Computed values

Al2Cu (space group No. 164), (0001) biaxial strain, ε = +2.4% by DFT (PBE) => volume 15 Å³ per atom; vs measured: unstrained Al2Cu (I4/mcm): volume 14.96 Å³/atom (diffraction)